Calculated properties

1. ZnCs3Br5 (space group I4/mcm): DFT-PBEsol (remark: doubtful) directionally averaged hole effective mass (harmonic mean) 1.867 m_e
2. Li2SO3 (space group Cc): WC directionally averaged hole effective mass (harmonic mean) 2.048 m_e
3. ordered Mo0.75W0.25Se2 (space group Imm2), biaxial ε_∥ = +1.2%, (010) plane: GFN1-xTB (tight binding) directionally averaged hole effective mass (harmonic mean) 0.921 m_e, strain energy per atom 2.809 meV per atom, average in-plane stress (tensile positive) 1.890 GPa
4. Ge5SiN8 (space group I-4), -0.5% biaxial strain in the (001) plane: DFT-PBEsol (remark: doubtful) directionally averaged hole effective mass (harmonic mean) 1.417 m_e
5. SnZrPb2O6 (space group P4/mmm): PW91 (remark: doubtful) directionally averaged hole effective mass (harmonic mean) 1.647 m_e
6. NbKSe3 (space group R3m): DFT (r2SCAN) directionally averaged hole effective mass (harmonic mean) 0.517 m_e
7. InScYN3 (space group P3m1): DFT-PBE (remark: doubtful) directionally averaged hole effective mass (harmonic mean) 0.423 m_e
8. ordered InP0.8As0.2 (space group I-4): DFT-PBEsol directionally averaged hole effective mass (harmonic mean) 0.079 m_e, isotropic shear modulus μ (Hill approximation) 31.12 GPa, Hill Young's modulus E_H 80.42 GPa, elastic modulus C11 99.14 GPa, elastic modulus C12 43.34 GPa
9. CrInO3 (space group Pna2_1): DFT-PBE directionally averaged hole effective mass (harmonic mean) 2.522 m_e, maximum local spin moment 2.813 Bohr magnetons [lab value: CrInO3 (Pnma): ordered moment 2.5 μB (for Cr, 1.5 K, neutron powder diffraction)]
10. ZnPbO2 (space group P4mm), +2.4% strain along [110], no Poisson relaxation: mBJ (remark: doubtful) directionally averaged hole effective mass (harmonic mean) 0.945 m_e
11. Zn2MgTe3 (space group Imm2), biaxial ε_∥ = +2%, (001) plane: DFT-PBE directionally averaged hole effective mass (harmonic mean) 0.246 m_e
12. Ge2SSe (space group Cc): rev-vdW-DF2 directionally averaged hole effective mass (harmonic mean) 0.429 m_e, total-energy difference E − E(ordered Pmn21) -0.867 meV per atom
13. GaAl2InSc4N8 (space group P2/m): r2SCAN+rVV10 directionally averaged hole effective mass (harmonic mean) 0.324 m_e
14. CdHgZn3S5 (space group R3m), -0.75% biaxial strain in the (11-20) plane: DFT (LDA) directionally averaged hole effective mass (harmonic mean) 0.352 m_e, strain energy per atom 0.883 meV per atom, average in-plane stress (tensile positive) -0.900 GPa
15. InS, nanosheet, uniaxially strained in-plane by +1.5%, normal to a shortest lattice vector, remaining dimensions unchanged: DFT (LDA) (remark: doubtful) directionally averaged hole effective mass (harmonic mean) 3.095 m_e
16. ZrPbO2Se (space group P4mm): GLLB-SC (remark: doubtful) directionally averaged hole effective mass (harmonic mean) 0.801 m_e